First-principles data

* CsAg3Se2 [C2/m]: r2SCAN+rVV10 electron effective mass along b 0.20 m₀, electron effective mass me* at 27° to [101] 0.21 m₀, electron effective mass me* at 7° to [10−1] 0.22 m₀
* monoclinic YMg5Pt6 [P2/m]: r²SCAN electric field gradient Vzz at Y -5.15 ×10²¹ V/m², ηQ(Y) 0.01
* orthorhombic Sr5LaMg6 [Immm]: r²SCAN real part of the relative permittivity at 633 nm -6.2, imaginary part of the dielectric function at 633 nm 12
* cubic NiPtZnAl [F-43m]: r²SCAN real part of the relative permittivity at 633 nm -5.2, imaginary part of the dielectric function at 633 nm 9.7
* monoclinic RbLiCN2 [P2/c]: r2SCAN shifted to the HSE06 gap RI at 589 nm (along c) 1.60, RI (589 nm, ⊥ bc plane) 1.87, real part of the refractive index for E ∥ b at 589 nm 1.91
* Er6Ni2Sn [Immm]: r²SCAN volume-normalized absorption cross section of a small nanosphere in water (400–700 nm) 17 μm²/μm³, volume-normalized absorption cross section of a small nanosphere in water (700–1350 nm) 5.7 μm²/μm³
* triclinic C7H10BrNO4S [P-1]: r2SCAN+rVV10 electric field gradient Vzz at N 2.70 ×10²¹ V/m², ηQ(N) 0.31, unsigned quadrupole coupling constant (QCC) of N 1.33 MHz, highest N NQR frequency 1.10 MHz, electric field gradient Vzz at S 4.96 ×10²¹ V/m², ηQ(S) 0.38
* monoclinic CsSb2O4(PO4) [C2/m]: r²SCAN G-modulus 49.2 GPa, Young modulus 124 GPa, negative ratio of transverse to axial strain 0.26, crystal density 4.56 g/cc, hydrostatic bulk modulus 84.0 GPa, universal anisotropy factor AU 0.71
* rhombohedral lanthanum ferrite: r2SCAN+U bandgap pressure coefficient αP -4.1 meV/GPa, calculated V(dE_g/dV) 0.74 eV, calculated direct-gap volume deformation potential aV 0.74 eV, logarithmic volume derivative of the magnetic moment 0.12, hydrostatic bulk modulus 180 GPa [experimental value: LaFeO3 (Pnma): bulk modulus 170 GPa (powder, 290 K, high-pressure neutron diffraction to 5.5 GPa)]
* cubic bismuth stannate: r²SCAN conduction-band effective mass 0.41 m₀
* triclinic Ca13Nb3Si8O36 [P1]: r²SCAN elastic tensor component C11 200 GPa, elastic tensor component C12 69.7 GPa, elastic tensor component C13 57.0 GPa, elastic tensor component C22 182 GPa, elastic tensor component C23 71.8 GPa, elastic tensor component C33 149 GPa
* orthorhombic Sc2Rh5B4 [Fmmm]: r²SCAN real part of the relative permittivity at 633 nm -0.70, imaginary part of the dielectric function at 633 nm 24
* orthorhombic Sc5MnCo6 [Immm]: r²SCAN intraband plasma frequency 3.56 eV, root-mean-square Fermi velocity 4.17 ×10⁵ m/s, figure of merit ρ0λ 16.9 ×10⁻¹⁶ Ω m², lowest free-carrier plasma energy 3.18 eV, Drude plasma energy (maximum over directions) 3.75 eV, product of resistivity and electron mean free path along the most favourable axis 15.3 ×10⁻¹⁶ Ω m²
* tetragonal C37H28O4 [I-4]: r2SCAN+rVV10 shifted to the HSE06 gap photon energy at which the direct absorption coefficient reaches 1 μm⁻¹ 4.32 eV, calculated E_onset − Eg 0.03 eV, photon energy at which the direct absorption coefficient reaches 10 μm⁻¹ 4.36 eV, absorption coefficient at 589 nm from direct transitions 0.00 per μm, ideal solar conversion efficiency of a 0.5 micron thick PV cell without phonon-assisted absorption 0.0 %
* orthorhombic La4Rh3Cu [Pmm2]: r²SCAN imaginary part of the dielectric constant due to interband transitions at 0.5 eV 48, imaginary part of the dielectric constant due to interband transitions at 0.75 eV 28, imaginary part of the dielectric constant due to interband transitions at 1 eV 24, imaginary part of the dielectric constant due to interband transitions at 1.25 eV 25, imaginary part of the dielectric constant due to interband transitions at 1.5 eV 25, imaginary part of the dielectric constant due to interband transitions at 2 eV 23
* Mg2PdAu8 [C2/m]: r²SCAN average partial charge on magnesium by Bader partitioning 1.65 e, average partial charge on palladium by Bader partitioning -0.34 e, average partial charge on gold by Bader partitioning -0.37 e